{"compound": "AlB₃N₄", "space_group": "No. 38", "system": "neutral B vacancy (V_B) (site 1 of 2), 48-atom cell", "method": "GGA-PBEsol", "mean outward shift of the defect site's first shell of neighbours [Å]": 0.238, "largest shift of a host atom [Å]": 0.273}
{"compound": "SrPbHfZrO6", "space_group": "R3m", "method": "SevenNet-0 (machine-learned potential)", "remark": "doubtful: the cell and its end members may not have kept one structure", "energy of mixing from Pb2HfZrO6 and Sr2HfZrO6 in the R3m structure [meV/atom]": 0.646}
{"compound": "WMoS₄", "system": "In substituting for Mo (In_Mo) in a sheet, under +1% of biaxial strain in its plane, 25% In", "method": "GGA-PBEsol", "work function [eV]": 5.49}
{"compound": "Ta₂Co", "space_group": "No. 140", "system": "under -1% of biaxial strain in the (001) plane", "method": "LAK", "density of states within about 0.4 eV of the Fermi level [states/eV per atom]": 0.867}
{"compound": "Zn₂CdGa₂GeO₈", "space_group": "No. 8", "method": "PBE+D3(BJ)", "remark": "doubtful: it includes the strain energy of another functional's geometry", "energy of mixing from Cd3Ga2GeO8 and Zn3Ga2GeO8 in the Cm structure [meV/atom]": 19.42}
{"compound": "Zn₂SnSiO₆", "space_group": "No. 146", "system": "neutral Sn vacancy (V_Sn), 40-atom cell", "method": "GGA-PBE", "remark": "doubtful: the moment doesn't fit the electron count, so bands are partly filled on this k-mesh", "net spin moment of the cell [μB]": 0.895, "largest spin moment on one atom [μB]": 0.086}
{"compound": "(100) GeSc₂S₄ surface", "space_group": "No. 119", "system": "5.2 Å film", "method": "HSE06 hybrid DFT", "electron affinity [eV]": 3.51}
{"compound": "(110) cubic boron phosphide surface", "system": "6.4 Å film", "method": "HSE06 hybrid DFT", "electron affinity [eV]": 4.82}
{"compound": "Li6AgZn", "space_group": "R-3m", "method": "GGA-PBE", "remark": "doubtful: it includes the strain energy of another functional's geometry", "formation energy [eV per atom]": -0.12}
{"compound": "WC-type niobium nitride", "system": "P substituting for N (P_N), 1 in 18", "method": "GGA-PBEsol", "lattice constant a [Å]": 2.962, "lattice constant c [Å]": 2.881, "mean distance from the doped site to its 6 nearest neighbours [Å]": 2.340, "change in volume per atom [%]": 2.695}
{"compound": "AgTaS₃", "space_group": "No. 63", "system": "neutral Ag vacancy (V_Ag), 30-atom cell, from the pure elements", "method": "GGA-PBEsol", "formation energy [eV]": 0.53}
{"compound": "(100) GaAl₂As₃ surface", "space_group": "No. 119", "system": "8.0 Å film", "method": "HSE06@PBE", "calculated band gap [eV]": 1.75}
{"compound": "Ti₃SiO₈", "space_group": "No. 71", "method": "GGA-PBEsol", "density [g/cm³]": 4.271, "mean distance to the nearest neighbour [Å]": 1.854, "lattice constant a [Å]": 5.784, "lattice constant b [Å]": 6.329, "lattice constant c [Å]": 6.365, "mean distance from Ti to its 6 nearest neighbours [Å]": 1.950}
{"compound": "Si₄Sn₃Ge", "space_group": "No. 215", "system": "neutral Si vacancy (V_Si), 32-atom cell, from the pure elements", "method": "GGA-PBEsol", "formation energy [eV]": 1.71}
{"compound": "ScInN2", "space_group": "P4/mmm", "method": "GGA-PBEsol", "calculated smallest direct gap [eV]": 0.952}
{"compound": "WAl5", "space_group": "P6322", "system": "neutral W vacancy, 48-atom cell, W-rich", "method": "optB88-vdW", "remark": "doubtful: it includes the strain energy of another functional's geometry", "formation energy [eV]": 2.31}
{"compound": "KO3Br", "space_group": "R3m", "system": "Na substituting for K, 1 in 7", "method": "r2SCAN meta-GGA", "lattice constant a [Å]": 5.906, "lattice constant c [Å]": 8.280, "mean distance from the doped site to its 9 nearest neighbours [Å]": 2.879, "change in volume per atom [%]": -0.580}
{"compound": "(001) anticotunnite sodium sulfide surface", "system": "4.2 Å film", "method": "RPBE", "remark": "doubtful: it includes the strain energy of another functional's geometry", "surface energy [J/m²]": 0.26}
{"compound": "Bi₂SbAsSe₃Te₃", "space_group": "No. 6", "method": "PBE+D3(BJ)", "calculated band gap [eV]": 0.00}
{"compound": "rock-salt sodium iodide", "experiment": "formation enthalpy = -69.28 kcal/mol (291 K)", "method": "GGA-PBE", "remark": "doubtful: it includes the strain energy of another functional's geometry", "formation energy [eV per atom]": -1.39}
{"compound": "NiAs-type PtSn", "system": "neutral O interstitial defect (Oᵢ), 32-atom cell, Sn-rich", "method": "SevenNet-l3i5 (machine-learned potential)", "formation energy [eV]": -0.04}
{"compound": "(112̄0) Au₂In₃Sn surface", "space_group": "No. 160", "system": "7.0 Å film", "method": "GGA-PBE", "surface energy [J/m²]": 0.58}
{"compound": "Pt₂GeSi", "space_group": "No. 14", "method": "GGA-PBEsol", "shortest distance between two atoms [Å]": 2.409}
{"compound": "In₄Br₃Cl", "system": "atomically thin sheet", "method": "PET-OMat-S (machine-learned potential)", "remark": "doubtful: the cell and its end members may not have kept one structure", "energy of mixing from InCl and InBr as such sheets [meV/atom]": 3.939}
{"compound": "InAlO₃", "space_group": "No. 155", "system": "neutral F interstitial defect (Fᵢ), 40-atom cell, from the pure elements", "method": "DFT-LDA", "remark": "doubtful: it includes the strain energy of another functional's geometry", "formation energy [eV]": 0.19}
{"compound": "(110) inverse Heusler Mn₂CoSi surface", "system": "7.9 Å film", "method": "GGA-PBE", "remark": "doubtful", "surface energy [J/m²]": 2.44}
{"compound": "ZnHgSSe", "space_group": "Pmm2", "system": "In substituting for Hg, 1 in 8", "method": "PBE+D3(BJ)", "calculated gap between filled and empty levels [eV]": 0.000}
{"compound": "(112̄0) zinc germanium nitride surface", "space_group": "No. 160", "system": "6.4 Å film", "method": "GGA-PBE", "mean distance to the nearest neighbour [Å]": 1.856, "distance between the film's outermost nuclei [Å]": 5.364, "shortest distance between two atoms [Å]": 1.761}
{"compound": "aluminum antimonide", "space_group": "No. 216", "experiment": "volume = 28.86 Å³/atom (diffraction)", "method": "GGA-PBE", "volume [Å³ per atom]": 30.3}
{"compound": "gamma-gallium selenide", "space_group": "No. 160", "system": "neutral Se interstitial (Seᵢ), under +2% of biaxial strain in the (0001) plane, 64-atom cell, Se-rich", "method": "PET-MAD-S 1.6 (machine-learned potential)", "remark": "doubtful: it includes the strain energy of another functional's geometry", "formation energy [eV]": 1.08}
{"compound": "(010) HfSnO₄ surface", "space_group": "No. 65", "system": "13.8 Å film", "method": "HSE06@PBE", "calculated band gap [eV]": 3.51}
{"compound": "(112̄0) Nb₂BP surface", "space_group": "No. 194", "system": "8.4 Å film", "method": "GGA-PBE", "work function [eV]": 4.05}